Volume, by material and method

C11H8FNO (P-1)
- calculated, r2SCAN+rVV10: 9.32 Å³/atom
- lab: 10.22 Å³/atom (293 K, diffraction)

C20H14N6PdS4 (P-1)
- calculated, r2SCAN+rVV10: 11.45 Å³/atom
- lab: 12.25 Å³/atom (293 K, diffraction)

Pb4Ga4GeS12 (P-421c)
- calculated, PBEsol: 23.01 Å³/atom
- calculated, PBE: 25.07 Å³/atom
- calculated, HSE06: 24.57 Å³/atom
- calculated, PBE0: 24.53 Å³/atom
- calculated, r2SCAN: 24.15 Å³/atom
- lab: 23.43 Å³/atom (293 K, diffraction)

Gd2Mo4O15 (P-1)
- calculated, r2SCAN+U: 15.22 Å³/atom
- calculated, r2SCAN: 15.21 Å³/atom
- lab: 15.09 Å³/atom (296 K, diffraction)